Simulation summary

Within PBE+D3(BJ), trigonal MoS2Se2Ta (space group P3m1) (-2.25% equibiaxial strain in (0001)) is found to have a density of electronic states g(E) within roughly 0.2 eV on either side of the Fermi level of 0.441 states/eV per atom, a total energy per atom referenced to zero strain of 15.53 meV per atom and a mean in-plane stress σ_∥ (positive = tensile) of -5.768 GPa. Within MACE-MPA-0+D3(BJ) (machine-learned potential), cubic cadmium(II) selenide (space group F-43m) is found to have a VRH shear modulus G of 10.95 GPa, a VRH Young's modulus of 30.33 GPa, an elastic stiffness coefficient c11 of 50.77 GPa, an elastic stiffness coefficient c12 of 40.26 GPa, an elastic stiffness coefficient c44 of 17.83 GPa and a Voigt-Reuss-Hill Poisson ratio ν_VRH of 0.385. Measurements on CdSe (F-43m) find a Young's modulus of 53 GPa (film, on GaSb (211)B substrate, nanoindentation). Measurements on CdSe (P63mc) find a shear modulus of 15 GPa (polycrystal, 298 K) and a Poisson's ratio of 0.37. orthorhombic GaMg14V (space group Amm2) was studied in PBEsol, where its mean atomic volume equals 21.2 Å^3/atom. tetragonal Ag3I2Na3O2 (space group P-4m2) was studied in MACE-MPA-0 (machine-learned potential) (remark: without LO-TO splitting), where its top zone-centre optical mode equals 369 cm⁻¹. monoclinic ordered InGa0.5Al0.5O3 (space group Cm) (-2.4% equibiaxial strain in (100)) was studied in PBEsol, where its calculated band gap equals 1.82 eV. wurtzite indium(III) antimonide (-0.8% equibiaxial strain in (0001)) was studied in MACE-MPA-0+D3(BJ) (machine-learned potential), where its total energy per atom referenced to zero strain equals 1.285 meV per atom and its mean in-plane stress σ_∥ (positive = tensile) equals -0.752 GPa. L12 Ir3Zr (space group Pm-3m) was studied in PBEsol, where its mean atomic volume equals 15.2 Å^3/atom. Experiment gives it a volume of 15.33 Å³/atom (diffraction). Within r2SCAN, tetragonal Al2IrRh (space group P4/mmm) is found to have a min. optical phonon freq. at Γ (imag. as negative) of 127.1 cm⁻¹.